DFT results

Compound; Space group; Case; Method; Remark; Result; experiment
Ru4NbTa2Ti; No. 65; at 16 gigapascals; revPBE; -; near-Fermi-level density of states (DOS, window half-width ≈ 0.2 eV) 0.851 states/eV per atom; -
ZnCd5S5Se; No. 3; -3% axial strain in the [001] direction; GGA-PBEsol; -; effective mass of electrons 0.11 m_0; -
cubic ZrBaO3; No. 221; -; RPBE; -; mean atomic volume 15.4 A^3/atom; volume = 14.73 Å³/atom (diffraction)
Ba2TiSnO6; P4/mmm; -; GGA-PBEsol; -; calculated bandgap energy 2.09 eV; -
Sn3GeO8; No. 121; at 5 gigapascals; GGA-PBEsol; -; "unit-cell edge length a 4.923 Å; unit-cell edge length c 10.49 Å; density 7.275 g/cm³; ⟨d_NN⟩ 1.929 Å; shortest Sn–X distance (X in the first shell) 2.010 Å; distance from tin to the furthest atom in its first coordination sphere 2.184 Å"; -
MoSeTe; No. 164; (0001) biaxial strain, ε = +1%; rev-vdW-DF2; -; "unit-cell edge length a 3.455 Å; unit-cell edge length c 13.55 Å; density 7.174 g/cm³; ⟨d_NN⟩ 2.614 Å; shortest Mo–X distance (X in the first shell) 2.558 Å; distance from molybdenum to the furthest atom in its first coordination sphere 2.726 Å"; -
MgP2SnS6; -; sheet; HSEsol; -; calculated bandgap energy 2.64 eV; -
Ti3Zr2HfN6; No. 8; -; MACE-MPA-0 (machine-learned potential); -; minimum optical phonon frequency ω_min at the Γ point (imaginary modes negative) 109.5 cm-1; -
SnBi2PbO6; No. 155; -; MACE-MPA-0 (machine-learned potential); -; ΔE_f -1.26 eV atom⁻¹; -
FeCo; No. 187; -; GGA-PBEsol; -; "density 9.701 g/cm³; ⟨d_NN⟩ 2.386 Å; unit-cell edge length a 2.422 Å; unit-cell edge length c 3.866 Å; average of the 12 shortest interatomic distances from the Co site 2.404 Å"; FeCo (phase not stated): density = 8.3 g/cm³ (Permendur, nominal 50% Co)
HfZrTi2Si4; Pmmm; -; GGA-PBE; doubtful: it includes the strain energy of another functional's geometry; ΔE_f -0.49 eV atom⁻¹; -
hexagonal FeTe; P63/mmc; -; PW91; -; calculated bandgap energy 0.00 eV; -
Ag; No. 229; -; GFN1-xTB (tight binding); -; energy relative to the face-centred cubic (fcc) structure 40.20 meV atom⁻¹; -
GaInSc2N4; No. 156; P3m1-ordered, unlike-pair fraction 20%; GGA-PBE; -; relative energy vs. the P3m1 ordering with 40% heteroatomic pairs -5.169 meV atom⁻¹; -
HgSn2N2; No. 99; -; GGA-PBE; -; ΔE_f 0.69 eV atom⁻¹; -
HfSe2; Fm-3m; -; DFT-LDA; -; mean atomic volume 22.0 A^3/atom; -